DFT results

At the Boltzmann equation in r2SCAN+D4 level, Bi(N3)3 (bismuth(III) azide) (P-1) shows a mode-averaged phonon linewidth normalized by frequency at room temperature in r2SCAN with van der Waals corrections of 21.4 %.
At the r2SCAN+rVV10 level, LiHgVO4 (lithium mercury vanadium oxide) (Cmcm) (temperature: 300) shows a highest directional κL at room temperature (r2SCAN+vdW) of 3.7 W/(m·K), an isotopically pure average lattice thermal conductivity at room temperature (r2SCAN, BTE) of 3.18 W/(m·K), a four-phonon contribution to the total scattering rate of heat-carrying phonons at room temperature (BTE, r2SCAN) of 14.1 %, a MFP below which phonons contribute 50% of κ_lat at room temperature (r²SCAN, BTE) of 13.6 nm, a r2SCAN-BTE κl ∥ a at room temperature of 2.34 W/(m·K) and a r2SCAN lattice thermal conductivity κL in the b direction at room temperature from the phonon Boltzmann equation of 3.52 W/(m·K).
At the r2SCAN level, AlCdSbSe (R3m) shows a r2SCAN-BTE κl ∥ a at room temperature of 9.24 W/(m·K), a r2SCAN lattice thermal conductivity κL in the b direction at room temperature from the phonon Boltzmann equation of 9.24 W/(m·K), a lattice thermal conductivity along the c axis at room temperature (BTE, r2SCAN) of 7.64 W/(m·K), a MFP below which phonons contribute 50% of κ_lat at room temperature (r²SCAN, BTE) of 75.7 nm, an isotopically pure average lattice thermal conductivity at room temperature (r2SCAN, BTE) of 8.89 W/(m·K) and a four-phonon contribution to the total scattering rate of heat-carrying phonons at room temperature (BTE, r2SCAN) of 18.0 %.
According to r2SCAN, In2Ti5N3 (indium titanium nitride) (R-3m) has a ρ(300 K) for 8 nm × 8 nm wire (r2SCAN, SOC-corrected where applicable) of 73.0 μΩ cm, a Drude relaxation time at room temperature (r2SCAN, with any spin-orbit correction) of 9.9 fs, a ρph(77 K) from Ziman's formula (r2SCAN, with any SOC correction) of 4.49 μΩ cm, an ωp (r2SCAN + SOC correction, if any) of 2.88 eV, a r2SCAN phonon-limited temperature coefficient of resistivity α at room temperature with any correction for spin-orbit coupling of 0.440 % per K and a ratio of worst-direction to best-direction resistivity in r2SCAN, after any SOC correction of 1.35.
According to r2SCAN, Al8BC5 (R-3m) has a λ⟨ω²⟩ (r2SCAN) of 776 meV² and an ω_log (r2SCAN) of 33.2 meV.
At the r2SCAN, from the optical spectrum level, Ca3Ni4As4 (calcium nickel arsenide) (Immm) shows an intraband plasma frequency of 3.53 eV.
According to r2SCAN+rVV10, chalcopyrite cadmium tin diarsenide (I-42d) has a calculated density of 5.65 g/cm³, a signed distance to the hull of all other phases (positive above) of -52 meV atom⁻¹, an E_coh per atom of 2.90 eV atom⁻¹ and a Fermi-level density of states of 0.00 per eV per atom. Experiment gives it a density of 5.72 g/cm³ (chalcopyrite).
According to HSEsol, ordered ZnTe0.5S0.5 (I-42d) has a low-frequency dielectric constant of 9.4.
At the r2SCAN+U+rVV10 with independent particles and r2SCAN+U+rVV10's gap, at long wavelengths level, BaCoO6Te (P312) (gap: own, wavelength: 589, thickness: 500) shows a static refractive index in the independent-particle approximation of 2.24 and an IPA birefringence Δn(0) in the static limit of 0.202.
At the r2SCAN's bands fitted to HSE06's (with spin-orbit coupling) level, S2SeZn3 (Cc) shows a bandgap of the input band structure (HSE06 with SOC) of 2.92 eV.
According to HSE06, Zr3SnO8 (zirconium tin oxide) (P-43m) has a formation enthalpy of -3.07 eV atom⁻¹.
At the perturbation theory (r2SCAN) level, AgZnInSe3 (Cm) shows an AMSET input high-frequency relative permittivity of 7.8.
At the LDA level, a (101) slab of ScGe2 (scandium digermanide) (Cmcm) shows an electron work function of 4.16 eV.
At the Boltzmann equation in r2SCAN level, ZnWO4 (P2/c) shows a proportion of κL due to wave-like phonon tunnelling at room temperature (Boltzmann equation, r2SCAN) of 8.40 %, a κph anisotropy (most conductive over least conductive direction) at room temperature in r2SCAN of 2.48, a κ_lat along the lowest-conductivity axis (T = 300 K, r²SCAN) of 2.59 W/(m·K), a mean relative phonon linewidth at room temperature (r2SCAN) of 2.5 % and an average κL at room temperature (BTE, r2SCAN) of 4.37 W/(m·K). When it is measured, the thermal conductivity is 3.17 W/(m K) (along b, 300 K, steady-state longitudinal heat flow).
According to r2SCAN, a (20-21) slab of Nb4GaC3 (niobium gallium carbide) (P6_3/mmc) has a surface energy of 2.40 J m⁻².
At the r2SCAN level, CuAuSe3 (copper gold selenide) (C2/c) shows a volume of 24.6 Å3/atom.
At the r2SCAN level, AgAsHgO4 (Cmcm) shows a total magnetic moment per atom of 0.00 μB/atom.
At the TASK level, stibnite (diantimony trisulfide) shows a calculated TASK lowest direct band gap minus fundamental band gap of 0.04 eV.
According to r2SCAN, KO3 (potassium ozonide) (I4/mcm) has a shear modulus G of 11 GPa and a Young modulus of 28 GPa.
According to r2SCAN, AlZr4N3 (aluminum zirconium nitride) (P6_3/mmc) has a formation enthalpy of -1.59 eV atom⁻¹.
According to r2SCAN+rVV10, AuSbAs (P213) has a calculated density of 9.69 g/cm³, a signed distance to the hull of all other phases (positive above) of 15 meV atom⁻¹, an E_coh per atom of 3.25 eV atom⁻¹ and a Fermi-level density of states of 0.44 per eV per atom.
At the r2SCAN level, MgNi12Al3 (P4/mmm) shows a total magnetic moment per atom of 0.25 μB/atom.
According to r2SCAN, ordered Ga0.75Al0.25N (Pmn2_1) has a volume of 11.1 Å3/atom.
According to r2SCAN, the (100) surface of CaAg10Al2 (Fmmm) has a surface energy of 0.98 J m⁻².
According to r2SCANh, Al2Ge2O7 (C2/c) has a total magnetic moment per atom of 0.00 μB/atom.
According to r2SCAN+U, FeS2O6 (ferrous dithionate) (P-1) has a largest atom-resolved magnetic moment of 3.47 Bohr magnetons, a saturation magnetisation μ_0M_s of 0.00 T and an energy gain of the FM state over the most stable alternative spin configuration of -4 meV per magnetic atom.
According to r2SCAN+rVV10, for the best-conducting or the mean polarisation, AlC2Zr3 MAX phase (remark: above a zero of ε1 at 1.45 eV that is too damped to count) has an Epl of the lowest plasmon mode (best-conducting or average polarization) of 16.59 eV.
At the r2SCAN with the coupling to phonons level, YZr2N3 (yttrium zirconium nitride) (P-3m1) (spin-orbit: if heavy) shows an electronic heat capacity coefficient calculated with r2SCAN, after any correction for spin-orbit interaction of 6.08 mJ/(mol K²).
At the r2SCAN level, a (001) slab of intermetallic NiCu2Zn (P4/mmm) (NM calculation) shows a surface energy of 1.81 J m⁻².
At the HSE06+D3 level, orthorhombic GeS (Pnma) shows a total magnetic moment per atom of 0.00 μB/atom.
According to r2SCANh, AgZn2InTe4 (silver zinc indium telluride) (I-42m) has an ε∞ of 7.98, a wavenumber of the lowest optical phonon at the Γ point of 44 cm⁻¹ and a top of the phonon spectrum at Γ with the LO–TO correction applied of 193 cm⁻¹.
At the r2SCAN level, BCu2InSe4 (I-4) shows a shear modulus G of 32 GPa and a Young modulus of 85 GPa.